silicon monophosphide, 2D sheet, bilayer, 180° twist, P above a hollow site by HSE06+D3 -> lattice constant a 3.500 Å, mean distance to the closest neighbouring atom 2.253 Å, separation of the outermost nuclei along the surface normal 12.19 Å, center-to-center interlayer distance 7.833 Å
PdErAsP [P4/nmm] by DFT-PBEsol -> lattice constant a 3.891 Å, c 9.467 Å, volumetric mass density 8.793 g/cm³, mean distance to the closest neighbouring atom 2.648 Å, average nearest-neighbor distance around Er (CN = 12) 3.017 Å
Ir7CoFe4 [Cmmm] by DFT-PBEsol (remark: not the ground state) -> lattice constant a 5.255 Å, lattice parameter b 15.67 Å, c 3.699 Å, volumetric mass density 17.75 g/cm³, mean distance to the closest neighbouring atom 2.544 Å, average nearest-neighbor distance around Fe (CN = 12) 2.593 Å
AlCo2ZrY [Imm2] by DFT (r2SCAN) -> lattice constant a 4.033 Å, lattice parameter b 5.332 Å, c 7.887 Å, volumetric mass density 6.363 g/cm³, mean distance to the closest neighbouring atom 2.553 Å, average nearest-neighbor distance around Co (CN = 10) 2.723 Å
purple plague (AuAl2) [Fm-3m] by DFT-PBEsol -> lattice constant a 6.001 Å, volumetric mass density 7.711 g/cm³, mean distance to the closest neighbouring atom 2.599 Å, average nearest-neighbor distance around Al (CN = 4) 2.599 Å [measured: a = 6 Å (face-centred cubic), density 7.5 g/cm³ (C1)]
B2 CuPd [Pm-3m] by DFT (r2SCAN) -> lattice constant a 2.979 Å, volumetric mass density 10.67 g/cm³, mean distance to the closest neighbouring atom 2.580 Å, average nearest-neighbor distance around Cu (CN = 8) 2.580 Å [measured: a = 2.988 Å (CsCl type)]
AcHClI [R3m] by r²SCAN+D3(BJ) -> lattice constant a 4.316 Å, c 21.35 Å, volumetric mass density 5.645 g/cm³, mean distance to the closest neighbouring atom 2.841 Å, average nearest-neighbor distance around Cl (CN = 6) 3.035 Å
A15 SnMo3 [Pm-3n] by DFT (r2SCAN) -> lattice constant a 5.094 Å, volumetric mass density 10.22 g/cm³, mean distance to the closest neighbouring atom 2.622 Å, average nearest-neighbor distance around Mo (CN = 14) 2.960 Å [measured: a = 5.094 Å]
Rh2MnY2 [Immm] by DFT (r2SCAN) -> lattice constant a 4.142 Å, lattice parameter b 5.878 Å, c 8.345 Å, volumetric mass density 7.168 g/cm³, mean distance to the closest neighbouring atom 2.725 Å, average nearest-neighbor distance around Y (CN = 15) 3.284 Å
C15 yttrium dialuminide by DFT-PBEsol -> lattice constant a 7.808 Å, volumetric mass density 3.986 g/cm³, mean distance to the closest neighbouring atom 2.920 Å, average nearest-neighbor distance around Y (CN = 16) 3.273 Å [measured: a = 7.853 Å (C15), density 3.933 g/cm³ (X-ray density)]
HfNbCr4 [F-43m] by DFT (r2SCAN) -> lattice constant a 6.980 Å, volumetric mass density 9.362 g/cm³, mean distance to the closest neighbouring atom 2.607 Å, average nearest-neighbor distance around Nb (CN = 16) 2.926 Å
Ni2Ta3 [I4/mmm] by DFT-PBEsol -> lattice constant a 3.148 Å, c 14.96 Å, volumetric mass density 14.79 g/cm³, mean distance to the closest neighbouring atom 2.632 Å, average nearest-neighbor distance around Ni (CN = 9) 2.588 Å